When SrPbHf<sub>2</sub>O<sub>6</sub> in R3, #146 is calculated with r²SCAN+rVV10, the mean atomic volume is 14 Å³/atom.

When MgNiSb in Pnma, #62 is calculated with r²SCAN+rVV10, the calculated bandgap is 0.0 eV.

We ran DFT-PBE on Mg<sub>2</sub>PtAg in Fm-3m, #225 and found that its enthalpy of formation is -0.6 eV/atom.

When huntite-type YFe<sub>3</sub>(BO<sub>3</sub>)<sub>4</sub> in R32, #155 is calculated with DFT (r2SCAN), the volumetric mass density is 4.10 g/cm3, the E<sub>hull</sub> (compound itself excluded from the hull) is 25 meV per atom and the cohesive energy per atom is 6.26 eV/atom.

When Lu<sub>2</sub>Ge<sub>2</sub>O<sub>7</sub> in C2/m, #12 is calculated with hybrid DFT (HSE06), the mean atomic volume is 14 Å³/atom. Measurements on Lu2Ge2O7 (P41212) find a volume of 12.43 Å³/atom (diffraction).

We ran r²SCAN+rVV10 on rock-salt ScSe in Fm-3m, #225 and found that its enthalpy of formation is -1.8 eV/atom.

When LiEu<sub>2</sub>In in Fm-3m, #225 is calculated with DFT (r2SCAN), the net magnetic moment μ is 0.0 Bohr magnetons per atom.

We ran DFT (r2SCAN) on LiAuTe in P4/nmm and found that its volumetric mass density is 7.95 g/cm3 and its cohesive energy per atom is 2.84 eV/atom.